DFT results

## alpha-copper(II) orthovanadate (space group P-1, No. 2), Br replacing O (site 2 of 4), site fraction 1/16
optPBE-vdW results
remark: doubtful: the moment doesn't fit the electron count, so bands are partly filled on this k-mesh
theoretical largest Eg near the Fermi energy: 1.004 eV
theoretical highest occupied to lowest unoccupied eigenvalue gap: 0.000 eV
observed: undoped Cu3V2O8 (P-1): band gap = 2.18 eV (powder, diffuse reflectance)

## W2MoSiC4 (space group P3m1), (11-20) surface, 6.2 Å film
DFT-PBEsol results
remark: doubtful: the cell isn't fully relaxed
theoretical bandgap: 0.0 eV

## Pb6S2SeTe3 (space group C2/m), neutral S vacancy, 36-atom cell
DFT-HSE06 results
theoretical largest Eg near the Fermi energy: 0.326 eV
theoretical highest occupied to lowest unoccupied eigenvalue gap: 0.288 eV

## Y5Ru2O12 (space group C2/m, No. 12)
DFT-PBEsol results
cell volume per atom: 13 Å3/atom

## Ca2Pd2In3, (110) film, about 8 Å thick, orientation given in the ordered crystal's axes, with strontium in place of the outermost calcium
BEEF-vdW results
near-Fermi-level density of states (DOS, window half-width ≈ 0.2 eV): 0.530 states/eV per atom

## Ga7As6Sb (space group Cm), neutral Ga vacancy (site 2 of 7), 42-atom cell, from the pure elements
PET-OMat-S (machine-learned potential) results
formation energy: 2.9 eV

## AgZnAsO4(1 0 0) (space group I-4, No. 82), 12.4 Å slab
DFT-HSE06 results
EA: 4.7 eV

## Mg2RhBiO6 (space group R3, No. 146), neutral interstitial Mg, 40-atom supercell, referenced to the pure elements
optB86b-vdW results
remark: doubtful: it includes the strain energy of another functional's geometry
formation energy: -3.4 eV

## Ca4Ag4Bi3Sb (space group Pm, No. 6)
DFT-r2SCAN results
mixing energy relative to CaAgSb and CaAgBi in the Pnma structure: 1.798 meV atom⁻¹

## BaSr5N3H3 (space group P31m)
DFT-r2SCAN results
Debye temperature ΘD from the average sound velocity: 280.1 K

## VTa2NbC4 (space group R3m, No. 160)
HISS results
theoretical bandgap: 0.0 eV

## GaAlTeSe (space group P3m1, No. 156), neutral antisite Te on the Se sublattice (site 1 of 4), 48-atom supercell, referenced to the pure elements
HSE06+D3(BJ) results
formation energy: 0.4 eV

## LuPd2Si(1 0 0) (space group Pnma, No. 62), 3.6 Å slab
EV93 results
near-Fermi-level density of states (DOS, window half-width ≈ 0.2 eV): 0.635 states/eV per atom

## TlGaF6 (space group R-3, No. 148), neutral Ga vacancy, 32-atom supercell, referenced to the pure elements
DFT-PBEsol results
formation energy: 13.3 eV

## TiCoPdGa (space group I-4m2, No. 119), Pb replacing Ga, site fraction 1/8
r²SCAN+SOC results
substitution energy: 2.1 eV

## VCr2Pt8 (space group Immm), (001) surface, 5.8 Å film
PBEsol+SOC results
remark: doubtful: it includes the strain energy of another functional's geometry
E_surf: 2.3 J/m2

## Hf2Zr3S7Se3, sheet
DFT-HSE06 results
lattice parameter along the a axis: 3.705 Å
unit-cell edge length b: 32.02 Å
vertical height h between the lowest and highest atoms: 3.291 Å

## ZrTi2V3C6 (space group C2/m, No. 12), Mn replacing Ti, site fraction 1/4
PBEsol+DMFT results
largest screened d-shell local moment in the paramagnetic phase: 1.827 Bohr magnetons
largest instantaneous d-electron local moment: 2.497 Bohr magnetons

## PtAu4Cu5(1 1 0) (space group P4/mmm, No. 123), 7.9 Å slab
DFT-r2SCAN results
average nearest-neighbor distance: 2.636 Å
slab thickness between the outermost nuclei: 6.081 Å
shortest nearest-neighbor distance: 2.566 Å

## K2ScRuO6 (space group Fm-3m), neutral Sc-on-K antisite, 40-atom cell, from the pure elements
r²SCAN+rVV10 results
formation energy: -4.8 eV

## Ga5AlSn (space group P4/mmm, No. 123), neutral antisite Ga on the Sn sublattice, 28-atom simulation cell
DFT-HSE06 results
near-Fermi-level density of states (DOS, window half-width ≈ 0.4 eV): 0.350 states/eV per atom

## CdInPSe, (11-20) film, about 8 Å thick (on the ordered crystal's own axes)
TASK results
EA: 3.3 eV

## ScAg2Sb (space group P4/mmm, No. 123), neutral Sb vacancy, 32-atom simulation cell
r²SCAN+SOC results
near-Fermi-level density of states (DOS, window half-width ≈ 0.4 eV): 0.396 states/eV per atom

## Na3MoO3F3 (space group R3)
vdW-DF3-opt1 results
cell volume per atom: 13 Å3/atom
observed: volume = 13.31 Å³/atom (diffraction)